With vdW-DF-cx, we obtain for eskolaite (Cr<sub>2</sub>O<sub>3</sub>) a ΔH<sub>f</sub> of -2.08 eV per atom. As measured, it has a formation enthalpy of -1141 kJ/mol (rhombohedral, 298 K).
Calculations on Ag<sub>2</sub>Sc (I4/mmm, tetragonal) with RPBE yield a ΔH<sub>f</sub> of -0.29 eV per atom.
With RPA, we obtain for SnTiRh<sub>2</sub> (I4/mmm, tetragonal) (r²SCAN-relaxed geometry) (remark: from hcp Ti and white Sn) a ΔH<sub>f</sub> of -0.81 eV per atom.
Calculations on orthoferrite FeTbO<sub>3</sub> with HSEsol yield a ΔH<sub>f</sub> of -2.85 eV per atom. In experiments on it, the formation enthalpy is -1384 kJ/mol, or -2.869 eV/atom (compiled experimental thermochemistry).
With vdW-DF-cx, we obtain for matlockite-type LaOCl a ΔH<sub>f</sub> of -3.35 eV per atom. Experiment gives it a formation enthalpy of -1005 kJ/mol (powder, 298 K, LaCl3 hydrolysis equilibrium with La solution calorimetry).
Calculations on B33 PtZr with BEEF-vdW yield a ΔH<sub>f</sub> of -1.05 eV per atom. Experiment gives it a formation enthalpy of -0.99 eV/atom.
Calculations on MgCu2 (Fd-3m) with PBE0 yield a ΔH<sub>f</sub> of -0.12 eV per atom. Experiment gives it a formation enthalpy of -33.55 kJ/mol, or -0.1159 eV/atom (298 K).
With RPA, we obtain for B20 MnSi (P213) (on the r2SCAN structure) (remark: from α-Mn) a ΔH<sub>f</sub> of -0.39 eV per atom. Experimentally, MnSi (P213) has a formation enthalpy of -60.2 kJ/mol.
Calculations on A15 IrCr<sub>3</sub> with revPBE+D3 yield a ΔH<sub>f</sub> of -0.06 eV per atom.
With PBEsol, we obtain for trigonal CsNO<sub>3</sub> a ΔH<sub>f</sub> of -1.12 eV per atom. Measurements on CsNO3 (P31) find a formation enthalpy of -506 kJ/mol (298 K).
Calculations on ferroelectric TaLiO<sub>3</sub> with LDA yield a ΔH<sub>f</sub> of -3.02 eV per atom. In the lab, TaLiO3 (R3c) shows a formation enthalpy of -1416 kJ/mol (rhombohedral, powder, 298 K, oxide melt solution calorimetry with thermochemical cycle).
Calculations on NbTbBa<sub>2</sub>O<sub>6</sub> (I4/m, tetragonal) with PBEsol yield a ΔH<sub>f</sub> of -3.18 eV per atom.
Calculations on thio-LISICON Li<sub>4</sub>GeS<sub>4</sub> with HSE06 yield a ΔH<sub>f</sub> of -1.17 eV per atom.
Calculations on PdK<sub>2</sub>Se<sub>10</sub> (Pbam, orthorhombic) with rVV10 yield a ΔH<sub>f</sub> of -0.36 eV per atom.
Calculations on Bi<sub>3</sub>TeO<sub>9</sub>B (P6<sub>3</sub>, hexagonal) with HSE06 yield a ΔH<sub>f</sub> of -1.41 eV per atom.
Calculations on chrysoberyl (Al<sub>2</sub>BeO<sub>4</sub>) with vdW-DF-cx yield a ΔH<sub>f</sub> of -3.10 eV per atom. Experimentally, it has a formation enthalpy of -2291.2 kJ/mol (298 K).
With r2SCAN0, we obtain for AlNiY (P-62m, hexagonal) a ΔH<sub>f</sub> of -0.55 eV per atom.
Calculations on rocksalt HfC (Fm-3m, cubic) with r2SCAN yield a ΔH<sub>f</sub> of -1.10 eV per atom. As measured, HfC (Fm-3m) has a formation enthalpy of -208 kJ/mol (298 K).
Calculations on AgIO<sub>3</sub> (Pca2<sub>1</sub>, orthorhombic) with PBEsol yield a ΔH<sub>f</sub> of -0.33 eV per atom. As measured, AgIO3 (Pca21) has a formation enthalpy of -42.02 kcal/mol (298 K).
With HSEsol, we obtain for wurtzite CdSe a ΔH<sub>f</sub> of -0.73 eV per atom. Measurements on it find a formation enthalpy of -32.6 kcal/mol (300 K).
With revPBE, we obtain for AlSc<sub>2</sub> (P6<sub>3</sub>/mmc, hexagonal) a ΔH<sub>f</sub> of -0.34 eV per atom.
Calculations on ilmenite-type TiCoO<sub>3</sub> with PBE+U yield a ΔH<sub>f</sub> of -2.54 eV per atom. When it is measured, the formation enthalpy is -2.5027 eV/atom (298 K).
Calculations on Pb<sub>2</sub>V<sub>2</sub>O<sub>11</sub>Se<sub>2</sub> (P-1, triclinic) with r2SCAN+rVV10, corrected for spin-orbit coupling yield a ΔH<sub>f</sub> of -1.70 eV per atom.
With BLYP, we obtain for sursassite (Mn<sub>2</sub>Al<sub>3</sub>Si<sub>3</sub>O<sub>14</sub>H<sub>3</sub>) a ΔH<sub>f</sub> of -2.38 eV per atom.
With HSE06+D3, we obtain for Ag2MoO4 (Fd-3m) (remark: D3 may have made this false) a ΔH<sub>f</sub> of -1.12 eV per atom. When it is measured, the formation enthalpy is -840.9 kJ/mol.
Calculations on InBa<sub>2</sub>SbSe<sub>5</sub> (Cmc2<sub>1</sub>, orthorhombic) with HSE06 yield a ΔH<sub>f</sub> of -1.33 eV per atom.
With HSE06, we obtain for cubic Li<sub>2</sub>S a ΔH<sub>f</sub> of -1.46 eV per atom. Experimentally, it has a formation enthalpy of -440 kJ/mol, or -1.52 eV/atom (298 K, thermochemical tables).
With PBE0, we obtain for C15 ScAl2 (Fd-3m) a ΔH<sub>f</sub> of -0.53 eV per atom. As measured, it has a formation enthalpy of -141.6 kJ/mol (reaction calorimetry).
With MS2, we obtain for delafossite GaCuO<sub>2</sub> a ΔH<sub>f</sub> of -1.33 eV per atom.
With MS2, we obtain for Ba<sub>2</sub>RbP<sub>5</sub>O<sub>15</sub> (Pc, monoclinic) a ΔH<sub>f</sub> of -2.54 eV per atom.
With PBE, we obtain for X2 phase Y<sub>2</sub>SiO<sub>5</sub> a ΔH<sub>f</sub> of -3.37 eV per atom. In experiments on it, the formation enthalpy is -2868 kJ/mol, or -3.716 eV/atom (high-temperature drop solution calorimetry).
With revTPSS, we obtain for jalpaite CuAg<sub>3</sub>S<sub>2</sub> a ΔH<sub>f</sub> of 0.01 eV per atom.